When AgAu4CuSn6 (R3) is calculated with DFT-PBEsol, the volume is 21.8 Å³/atom.
When Ag10P2S8I3Cl (Cm) is calculated with DFT-r2SCAN, the volume is 23.4 Å³/atom.
We ran DFT-PBEsol on TeSe (P4/mmm, no. 123) and found that its volume is 26.4 Å³/atom.
We ran DFT-PBE on chalcopyrite CuInS2 (I-42d) and found that its volume is 21.8 Å³/atom. In experiments on CuInS2 (I-42d), the volume is 21.20 Å³/atom (diffraction).
When PtNi3 (C2/c) is calculated with MEAM (force field), the volume is 12.1 Å³/atom.
When rocksalt YbS (Fm3̄m, no. 225) is calculated with MACE-MPA-0 (machine-learned potential), the volume is 22.6 Å³/atom. Measurements on YbS (Fm-3m) find a volume of 22.87 Å³/atom (diffraction).
When NiAs-type VP is calculated with PET-OMat-S (machine-learned potential), the volume is 13.3 Å³/atom. Measurements on it find a volume of 13.62 Å³/atom (diffraction).
When Al3GaSb4 (P-43m) is calculated with PET-OMAD-S (machine-learned potential), the volume is 29.0 Å³/atom.